{"compound": "trigonal TaAl", "space_group": "P3m1", "method": "PET-OMAD-S (machine-learned potential)", "volume [Å³/atom]": 17.0}
{"compound": "zinc-blende AlAs", "space_group": "F-43m", "system": "-1.6% biaxial strain in the (110) plane", "observed": "unstrained AlAs (F-43m): volume 22.67 Å³/atom (diffraction)", "method": "CHGNet 0.3.0 (machine-learned potential)", "volume [Å³/atom]": 23.3}
{"compound": "Hf5CN4", "space_group": "R-3m", "system": "+2% biaxial strain in the (0001) plane", "method": "PET-OMAD-S (machine-learned potential)", "volume [Å³/atom]": 11.8}
{"compound": "orthorhombic WSiC₂", "space_group": "Pmn2₁", "system": "biaxially strained by +0.75% in the (010) plane", "method": "PET-OMAD-S (machine-learned potential)", "volume [Å³/atom]": 11.6}